ZrNiSn (space group P-62m), on the lattice of ZrNiAl by r²SCAN => calculated E_g 0.00 eV; vs experiment: unstrained ZrNiSn (half-Heusler, F-43m): band gap 0.45 eV (single crystal, optical reflectivity with Kramers-Kronig analysis)
Cu2SiO4 (space group #141), +1.6% biaxial strain in the (001) plane by SevenNet-l3i5 (machine-learned potential) => atomic volume 11.0 A^3/atom